Computed values

tetragonal GaInLi2Te4 in I-42m
functional: OFR2
volume: 30 Å³ per atom

tetragonal Ge2HfSb2Zr in P4mm
functional: rSCAN
volume: 21 Å³ per atom

trigonal Hg2MgTe4Zn in P3m1
functional: PBEsol
volume: 33 Å³ per atom

monoclinic Li2O4RhTl in P2/m
functional: SevenNet-0 (machine-learned potential)
volume: 11 Å³ per atom

NbWS3Se in P3m1
functional: r2SCAN+D3(BJ)
volume: 19 Å³ per atom

orthorhombic GeRh4SiTi2 in Cmmm
functional: HISS
volume: 14 Å³ per atom

orthorhombic Ga5Zr3 in Pmmm
functional: HSE06
volume: 18 Å³ per atom

Cd3Sb2S4Te2 in R-3m
functional: rVV10
volume: 25 Å³ per atom

hexagonal AlB4Sc in P6/mmm, 1 + 1 superlattice
functional: PET-OMat-S (machine-learned potential)
volume: 9 Å³ per atom

cubic K3S4Ta in I-43m
functional: HSE06
volume: 30 Å³ per atom
experimental value: K3S4Ta (Pnma): volume = 29.71 Å³/atom (293 K, diffraction)

tetragonal LaNaO4V in P4/nmm, -2.25% uniaxial strain along [001]
functional: HSE06
remark: not the ground state
volume: 13 Å³ per atom

GeS2 in P3121, -1.5% biaxial strain in the (0001) plane
functional: CHGNet 0.3.0 (machine-learned potential)
volume: 23 Å³ per atom
experimental value: unstrained GeS2 (I-42d): volume = 22.88 Å³/atom (diffraction)

PbB2SnO6 in R-3
functional: r²SCAN
volume: 12 Å³ per atom

Zr3S2Se4 in P-3m1
functional: optB86b-vdW
volume: 24 Å³ per atom

Cs2VI3F in Immm, +1% uniaxial strain along [010]
functional: PET-OMat-S (machine-learned potential)
volume: 39 Å³ per atom

W3VN4 in P3m1
functional: PET-OMat-S (machine-learned potential)
volume: 12 Å³ per atom